Rb24Pb7BiF48 (#1)
functional: r²SCAN
average volume per atom: 20.2 Å^3/atom

NaV3O7 (#5)
functional: r2SCAN+U
average volume per atom: 12.6 Å^3/atom

Tm2AlSi2 (Immm)
functional: r²SCAN
average volume per atom: 19.4 Å^3/atom
measured: volume = 19.32 Å³/atom (diffraction)

MgCo16Ru47 (#8)
functional: r²SCAN
average volume per atom: 12.8 Å^3/atom

Sm2CoC (#71)
functional: r²SCAN
average volume per atom: 21.9 Å^3/atom

Y3Ru (Pnma)
functional: r²SCAN
average volume per atom: 26.9 Å^3/atom

LaPt5Sn3 (Cmcm)
functional: r²SCAN
average volume per atom: 21.1 Å^3/atom

Pb3WO6 (#14)
functional: HSE06+D3
average volume per atom: 16.7 Å^3/atom